DFT results

Within vdW-DF2, Y3Rh2In in #123 is found to have an electronic DOS in a window of about ±0.2 eV centered on the Fermi energy of 0.573 states/eV per atom.
The (010) surface of Sr2CaAu in Pnma (20.6 Å film) was studied in PBEsol, where its work function φ equals 2.56 eV.
SnHg3Se4 in I-42m was studied in PBEsol (remark: without LO-TO splitting), where its ω_max(Γ) equals 159 cm⁻¹.
Fe3Ni5 in #65 was studied in LDA (remark: doubtful: it includes the strain energy of another functional's geometry), where its formation energy equals -0.01 eV atom⁻¹.
Within SOGGA, the neutral Cu self-interstitial (Cu_i) in Ag3Cu in #129 (Cu-rich environment, 32 atoms per supercell) (remark: doubtful: it includes the strain energy of another functional's geometry) is found to have a formation energy E_f of 1.98 eV.
Ta2NbP3 in R32 was studied in PET-OMAD-S (machine-learned potential), where its G_VRH equals 108.6 GPa, its E_Hill equals 273.9 GPa, its elastic modulus C11 equals 258.9 GPa, its elastic modulus C12 equals 115.0 GPa, its elastic modulus C13 equals 159.6 GPa and its elastic modulus C33 equals 388.8 GPa.
A Mn substitutional on Ti (Mn_Ti) in MgTi2O4 in #227 (25% Mn-doped) was studied in PBEsol+DMFT, where its long-time d-shell moment in the paramagnet (maximum over sites) equals 4.800 μ_B and its maximum short-time (τ = 0) d-shell moment equals 4.820 μ_B.
Within r²SCAN+rVV10, a 2D sheet of ScGeTe3 in #11 (2 monolayers) is found to have a work function φ of 5.49 eV.
Experimentally, GaP0.40Sb0.60 (alloy, zinc blende, F-43m) has a band gap of 1.04 eV (film, 300 K, spectroscopic ellipsometry). The (100) surface plane of Ga5P2Sb3 in #44 (8.3-Å-thick slab) was studied in sX-LDA, where its theoretical Eg^dir equals 1.195 eV.
Within PBEsol, a neutral Te vacancy (6-fold site) in Ca6LaTe8 in I4/mmm (30-atom cell) is found to have an electronic DOS in a window of about ±0.4 eV centered on the Fermi energy of 0.059 states/eV per atom.
Ni8CrIn7 in #139 (close dopant pair) was studied in PET-OMat-S (machine-learned potential), where its pair interaction energy E_int (negative values indicate attraction) equals 0.034 eV.
Within PBEsol, SbIn3S6 in #11 is found to have a formation energy of -0.50 eV atom⁻¹.
Within LDA, the neutral Cs self-interstitial (Cs_i) in Cs2TiSb2 in #72 (pure-element reservoirs, 30-atom supercell) (remark: doubtful: it includes the strain energy of another functional's geometry) is found to have a formation energy E_f of -0.36 eV.
A Zr substitutional on Ga (Zr_Ga) (site 1 of 2) in γ-gallium selenide (on 1 of 14 sublattice sites) was studied in r²SCAN+D3(BJ), where its cell spin magnetic moment equals 1 μ_B and its largest on-site spin moment equals 0.489 μ_B.
SrLa2RuO6 in #148 was studied in GW (G0W0 from r²SCAN), where its theoretical energy gap between occupied and unoccupied states equals 1.569 eV.
BiSb5Se4S2Te3 in #1 was studied in B3LYP (remark: doubtful: it includes the strain energy of another functional's geometry), where its energy relative to the composition-weighted average of Bi6Se4S2Te3 and Sb6Se4S2Te3 in their P-1 forms equals 2.458 meV per atom.